First-principles data

Within DFT (PBEsol), Ru<sub>4</sub>GeSi<sub>3</sub> (R3) (+1% biaxial strain in the (0001) plane) is found to have a unit-cell parameter a of 6.725 Å, a c-axis length of 8.206 Å, a density ρ of 8.697 g/cm^3, a mean nearest-neighbor separation of 2.404 Å, a min. Si–1NN distance of 2.401 Å and a longest Si–neighbour distance in the first coordination sphere of 2.973 Å.
Within DFT (r2SCAN), DyRuSi (Pnma) is found to have a density of electronic states g(E) within roughly 0.4 eV on either side of the Fermi level of 0.952 states/eV per atom, a spin polarization near E<sub>F</sub> of -37.73 % and a maximum spin magnetic moment on a single atom of 4.986 Bohr magnetons.
WMo (Amm2) (-0.75% uniaxial strain along [010]) was studied in DFT (PBEsol), where its unit-cell parameter a equals 4.454 Å, its lattice constant b equals 3.118 Å, its c-axis length equals 13.35 Å, its density ρ equals 15.03 g/cm^3, its mean nearest-neighbor separation equals 2.714 Å and its min. W–1NN distance equals 2.711 Å.
the magnesium zinc oxide Mg<sub>3</sub>ZnO<sub>4</sub> (Cmmm) was studied in DFT (PBE), where its incompressibility equals 155 GPa.
Rb (Im-3m) was studied in DFT (PBE), where its V/N equals 91.0 Å3/atom. As measured, it has a volume of 88.14 Å³/atom (77 K, diffraction).
Within DFT (PBE), Pd<sub>5</sub>NiGeSi<sub>2</sub> (Amm2) is found to have a formation energy from the elements of -0.58 eV/atom.
the lithium bismuth niobium oxide Li<sub>2</sub>BiNbO<sub>6</sub> (R3) was studied in DFT-LDA, where its V/N equals 10.9 Å3/atom.
An ultrathin sheet of GeBi<sub>2</sub>SeTe<sub>3</sub> was studied in DFT (PBEsol), where its theoretical E<sub>g</sub> (direct) equals 0.925 eV.
CuSbOSe (R3m) (at 8 GPa) was studied in GW (G0W0 from PBE), where its theoretical E<sub>gap</sub> equals 0.63 eV.
Within hybrid DFT (HSE06), InScO3 (R32) is found to have a theoretical E<sub>gap</sub> of 4.49 eV.
the indium sulfide InS (R3m) was studied in SevenNet-0+D3(BJ) (machine-learned potential), where its C<sub>44</sub> equals 8.70 GPa.
Within SevenNet-l3i5 (machine-learned potential), SnSi5C6 (P3m1) (-4.5% uniaxial strain along [0001], other dimensions held) is found to have an elastic strain energy of 32.20 meV per atom and a σ (uniaxial, tension positive) of -20.68 GPa.
Within PET-MAD-S 1.6 (machine-learned potential), Ir2GaSb (P-6m2) is found to have an incompressibility of 159 GPa.
Within PBE+U, RbMn2F5 (Imma) is found to have a net spin moment of 0.00 Bohr magnetons per atom.
Within DFT (PBEsol), the Ru-Co-Ni compound Ru<sub>2</sub>CoNi (P-6m2) is found to have a density of electronic states g(E) within roughly 0.2 eV on either side of the Fermi level of 1.085 states/eV per atom, a spin polarization near E<sub>F</sub> of 6.10 %, a maximum spin magnetic moment on a single atom of 0.916 Bohr magnetons, a Drude ħω_p (rms average over x, y and z) of 6.334 eV, a free-carrier plasma energy in the ab plane of 7.059 eV and a Drude plasma frequency for light polarized along c of 4.550 eV.
t-ZrO<sub>2</sub> (-2.4% biaxial strain in the (001) plane) was studied in DFT (PBE), where its V/N equals 11.2 Å3/atom. As measured, unstrained ZrO2 (P42/nmc) has a volume of 11.16 Å³/atom (diffraction).
Within DFT (PBE), the hafnium tungsten nitride HfWN<sub>2</sub> (Ama2) is found to have a density ρ of 14.67 g/cm^3, a mean nearest-neighbor separation of 2.204 Å, a unit-cell parameter a of 5.803 Å, a lattice constant b of 5.941 Å and a c-axis length of 10.26 Å.
Within GLLB-SC, an ultrathin sheet of BiSbSe<sub>2</sub>Te (+2% biaxial strain in its plane) is found to have a theoretical E<sub>gap</sub> of 1.50 eV.
Within PET-OMat-S (machine-learned potential), the Mo-Ni-Cu compound MoNi<sub>2</sub>Cu (P-6m2) (remark: without LO-TO splitting) is found to have an ω<sub>max</sub>(Γ) of 274 cm-1.
La<sub>2</sub>O<sub>2</sub>Se (P-3m1) was studied in DFT-LDA, where its harmonic mean of the directional hole effective masses equals 0.943 m₀.
the cadmium arsenide CdAs<sub>2</sub> (I4<sub>1</sub>22) (-1% biaxial strain in the (001) plane) was studied in PBEsol+D3(BJ), where its V/N equals 23.1 Å3/atom.
Within GW (G0W0 from PBE), SnTeO<sub>4</sub> (Cmmm) is found to have a theoretical E<sub>gap</sub> of 1.09 eV.
LiNbO3-type MgSiO<sub>3</sub> was studied in MACE-MPA-0 (machine-learned potential), where its lowest ω<sub>opt</sub>(Γ) (< 0 if imaginary) equals 260.5 cm-1.
β-Ca<sub>3</sub>Al<sub>2</sub>N<sub>4</sub> was studied in DFT (PBEsol), where its electron band mass equals 1.30 m₀.